At the DFT-PBEsol level, yttrium monoaluminate (YAlO₃) (Imma) (+2% (001) biaxial strain) shows a volume of 10.4 Å³ per atom. In experiments on unstrained YAlO3 (P63/mmc), the volume is 12.34 Å³/atom (diffraction).